DFT results

CuGeLi<sub>2</sub> in F-43m by PET-OMAD-S (machine-learned potential) => longitudinal acoustic velocity (polycrystalline average) 4.913 km/s, S-wave velocity of the polycrystalline material 2.861 km/s, Debye temperature from elastic wave velocities 405.2 K
AgAu<sub>2</sub>Sn in P-6m2 by PBE => volume per atom 23 Å3/atom
2H-SiC in P63mc, at 1.5 GPa by PET-MAD-S 1.6+D3(BJ) (machine-learned potential) => volume per atom 10 Å3/atom [experiment: SiC (P63mc) at ambient pressure: volume 10.34 Å³/atom (diffraction)]
A15 GeV<sub>3</sub> by PBE => electronic density of states near the Fermi level (within about 0.2 eV) 1.454 states/eV per atom
Mg<sub>8</sub>PbSi<sub>3</sub> in Pm-3m by LDA => volume per atom 22 Å3/atom
C<sub>2</sub>TaTiV in R3m by PBE => volume per atom 12 Å3/atom
omega-phase titanium by PBE => electronic density of states near the Fermi level (within about 0.2 eV) 0.991 states/eV per atom, ⟨v<sub>F</sub>⟩ 2.140 10⁵ m/s, Drude ħω_p (rms average over x, y and z) 2.917 eV, ω<sub>p</sub> (basal plane) 2.888 eV, unscreened plasma frequency along c 2.976 eV, ρ<sub>0λ</sub> averaged over transport directions 16.38 10⁻¹⁶ Ω m² [experiment: Ti (P63/mmc): plasma energy 2.52 eV (Drude fit by eye to infrared optical constants)]
fcc aluminum by PBE => volume per atom 16 Å3/atom [experiment: volume 16.41 Å³/atom (diffraction)]